Computed values

Compound, Symmetry, measured, Functional, Remark, Mean atomic volume [Å³/atom]
WP (tungsten monophosphide), "P-6m2, no. 187", WP (Pnma): volume = 14.39 Å³/atom (diffraction), PBEsol, -, 14
InAlO3, "R3c, no. 161", -, SevenNet-l3i5+D3(BJ) (machine-learned potential), -, 10
WAs, "I4_1md, no. 109", -, PET-OMAD-S (machine-learned potential), -, 16
gamma-GaSe, R3m, GaSe (P63/mmc): volume = 24.13 Å³/atom (diffraction), PBE+D3(BJ), -, 24
6R-PbI2, R-3m, volume = 41.84 Å³/atom (diffraction), revPBE+D3(BJ), -, 41
NiSi2, Fm-3m, volume = 13.17 Å³/atom (diffraction), r2SCAN, -, 13
Mg3HgZn2O6, "P1, no. 1", -, SevenNet-l3i5+D3(BJ) (machine-learned potential), -, 13
Li (metallic lithium), "Im-3m, no. 229", "volume = 21.61 Å³/atom (293 K, diffraction)", PBEsol, -, 20
Si5Ge3, "P-43m, no. 215", -, PET-MAD-S 1.6 (machine-learned potential), -, 21
InGaSTe, "C2, no. 5", -, PBEsol, -, 27
orthorhombic calcium titanium trioxide, -, "volume = 11.17 Å³/atom (298 K, diffraction)", PBEsol, -, 11
CdSnTe2, R-3m, -, PBE, -, 30
Ga4SbP3, "P-43m, no. 215", -, PET-OMat-S (machine-learned potential), -, 23
Li2TaNbO6, "Amm2, no. 38", -, PBE, -, 14
BiSb3Se2Te4, Cm, -, MACE-MPA-0+D3(BJ) (machine-learned potential), -, 30
pyrite iridium disulphide, -, IrS2 (Pnma): volume = 16.54 Å³/atom (diffraction), PET-MAD-S 1.6 (machine-learned potential), -, 16
WTaO4, P-421m, -, SevenNet-l3i5 (machine-learned potential), doubtful: it relaxed to a cell whose proportions differ from the given one's by over 8%, 13
Ga2B2Sb3P, "Fmm2, no. 42", -, PBE, -, 21
SnHfSiO6, "P2, no. 3", -, MACE-MPA-0+D3(BJ) (machine-learned potential), -, 20
YFeNi4, "P-6m2, no. 187", -, PBEsol, -, 13
La2CCl, "R-3m, no. 166", volume = 23.54 Å³/atom (diffraction), SevenNet-l3i5 (machine-learned potential), -, 24
CoNiSi4, "P4/mmm, no. 123", -, PBE, -, 13
Ga2GeSiO7, "Cm, no. 8", -, PET-OMAD-S (machine-learned potential), -, 11
alpha-quartz SiO2, P3121, volume = 12.56 Å³/atom (diffraction), MACE-MPA-0 (machine-learned potential), -, 13